r2SCAN+rVV10 run on C12H28NiP2Se4 (P2_1/c), at 6 GPa finished: mean atomic volume = 8.2 Å^3/atom [experiment: C12H28NiP2Se4 (P21/c) at ambient pressure: volume 10.85 Å³/atom (100 K, diffraction)]
BEEF-vdW run on Sr-Ca-Sn compound SrCaSn4 (P2/m) finished: mean atomic volume = 33.3 Å^3/atom
r²SCAN run on aluminum titanium tantalum oxide (AlTiTaO6) (P4_2nm) finished: mean atomic volume = 10.3 Å^3/atom
HSE run on magnesium indium hydride (MgInH5) (Immm) finished: mean atomic volume = 12.2 Å^3/atom
GGA-PBEsol run on Fe-Ni-Zn compound FeNi4Zn3 (P4/mmm), +2% biaxial strain in the (001) plane finished: mean atomic volume = 11.4 Å^3/atom
HSE run on MgSn3C4N8 (R-3m) finished: mean atomic volume = 14.9 Å^3/atom
GGA-PBEsol run on barium scandium tin oxide (Ba2ScSnO6) (P4/mmm), P4/mmm order with 67% unlike pairs finished: mean atomic volume = 14.2 Å^3/atom
r²SCAN run on Lu3AlO6 (Cmc21) finished: mean atomic volume = 12.4 Å^3/atom
HISS run on SrCd2Au2Al2 (R-3m) finished: mean atomic volume = 22.6 Å^3/atom
rVV10 run on C13H10N4Te5 (C2), +0.75% biaxial strain in the (010) plane finished: mean atomic volume = 14.9 Å^3/atom
r²SCAN run on AgAl2S4 (P-42m), +1% biaxial strain in the (001) plane finished: mean atomic volume = 22.2 Å^3/atom
GGA-PBEsol run on Lu3SiN (Cmcm) finished: mean atomic volume = 18.4 Å^3/atom